Computed values

As measured, MgTe (F-43m) has a band gap of 3.5 eV (quoted in the Experimental column of Table 1). At the HSE06 hybrid DFT level, MgTe [F-43m] shows a calculated Eg^dir of 3.262 eV.
At the evGW0@r²SCAN level, K₄H₂ClBr [No. 10] (at a pressure of 2 GPa) shows a calculated Eg^dir of 7.210 eV.
At the r²SCAN+SOC level, Ag₂ZnF₄ [No. 82] shows a calculated Eg^dir of 1.677 eV.
According to RS-DDH, Cs₃TlF₄ [No. 160] ((0001)-plane biaxial strain: -1%) has a calculated Eg^dir of 7.487 eV.
According to evGW0@PBEsol, Na₂PbCdCl₆ [No. 146] (+1.5% uniaxial deformation along [1-100], cell otherwise fixed) has a calculated Eg^dir of 5.831 eV.
When unstrained ZnS (zincblende, F-43m) is measured, the band gap is 3.54 eV (300 K, direct). According to HSE06 hybrid DFT, zinc sulfide [No. 156] ((11-20)-plane biaxial strain: +2%) has a calculated Eg^dir of 3.181 eV.
According to HSE06 hybrid DFT, CsScS₂ [No. 164] has a calculated Eg^dir of 2.948 eV.
At the DSH level, KBa2ReO6 [Fm-3m] shows a calculated Eg^dir of 4.218 eV.
According to TM, RbYIn2I6 [R3] has a calculated Eg^dir of 2.223 eV.
According to HSE06 hybrid DFT, TaPtGa [No. 216] has a calculated Eg^dir of 1.642 eV.
According to HISS, BaSrSbI [No. 160] has a calculated Eg^dir of 2.045 eV, a hole eff. mass (directional harmonic avg.) of 0.647 mₑ, a Hill shear modulus of 12.94 GPa, an aggregate Young's modulus Y (VRH) of 32.56 GPa, a single-crystal elastic constant C11 of 44.58 GPa and a single-crystal elastic constant C12 of 14.78 GPa.
At the HSE06 hybrid DFT level, BaPbTe₂ [No. 166] shows a calculated Eg^dir of 2.233 eV.
At the HSE06 hybrid DFT level, BaSrScNbO₆ [No. 8] shows a calculated Eg^dir of 4.403 eV.
At the GW (G₀W₀@r²SCAN) level, BaBiO2I [I4mm] shows a calculated Eg^dir of 3.675 eV.
At the PBE0 level, chalcopyrite zinc tin nitride shows a calculated Eg^dir of 1.795 eV.
According to GGA-PBEsol, Mg5ZnO6 [P4/mmm] (at 4.5 GPa) has a calculated Eg^dir of 3.879 eV.